[DFT (r2SCAN)] Cd4STe3 [R3m]: shear modulus (Hill average) = 14.54 GPa, Young's modulus (Hill average) = 39.26 GPa, elastic constant C11 = 67.15 GPa, elastic constant C12 = 33.19 GPa, elastic constant C13 = 30.06 GPa
[HSE12s] Ag₃LaO₄ [No. 223]: density of states within about 0.4 eV of the Fermi level = 0.292 states/eV per atom
[DFT-LDA] Fe₂InTi [No. 123], up-down-up-down spin configuration (remark: doubtful: it includes the strain energy of another functional's geometry): energy relative to the parallel start = 6.329 meV per Fe atom
[DFT (PBEsol)] Ag₂AlCl₆FeI₂ [No. 1], FM: energy of formation = -0.84 eV per atom
[WC] CrFeRu₂Ta₂ [No. 12], +4.5% [100] uniaxial strain (remark: doubtful): density of states within about 0.2 eV of the Fermi level = 1.198 states/eV per atom, spin polarisation near the Fermi level = -14.28 %, largest spin moment on one atom = 1.930 μB
[r2SCAN+D3(BJ)] C₈H₆O₂ [No. 14]: volume = 9.9 Å³ per atom
[DFT (r2SCAN)] Sn3CdS2Se2 [R-3m] (remark: doubtful: the gap is so narrow that the bands may be inverted): hole mass (harmonic mean over directions) = 0.377 m_e
[hybrid DFT (HSE06)] LiNbO2 [P63/mmc], +1.5% uniaxial strain along [1-100]: lattice constant a = 2.919 Å, lattice constant c = 10.40 Å, density = 5.761 g/cm³, mean distance to the nearest neighbour = 2.109 Å, shortest distance from Nb to its first shell of neighbours = 2.120 Å, longest distance from Nb to its first shell of neighbours = 2.138 Å [experiment: unstrained LiNbO2 (P63/mmc): a = 2.9, c = 10.46 Å (experimental value quoted from earlier work)]
[hybrid DFT (HSE06)] mercuric selenide [No. 154], +0.8% [1-100] uniaxial strain: lattice constant a = 4.550 Å, lattice constant c = 9.922 Å, density = 7.871 g/cm³, mean distance to the nearest neighbour = 2.492 Å, shortest distance from Hg to its first shell of neighbours = 2.491 Å, longest distance from Hg to its first shell of neighbours = 2.494 Å [experiment: unstrained HgSe (tiemannite, F-43m): density 8.266 g/cm³]
[r2SCANh] tetragonal scheelite bismuth orthovanadate: calculated band gap = 3.24 eV
[hybrid DFT (HSE06)] Co₃Cu₅Pt₄ [No. 156], -0.75% [11-20] uniaxial strain: density of states within about 0.4 eV of the Fermi level = 0.344 states/eV per atom, spin polarisation near the Fermi level = -9.06 %, largest spin moment on one atom = 2.318 μB
[MACE-MPA-0 (machine-learned potential)] AuMo₃ [No. 223]: volume = 16.0 Å³ per atom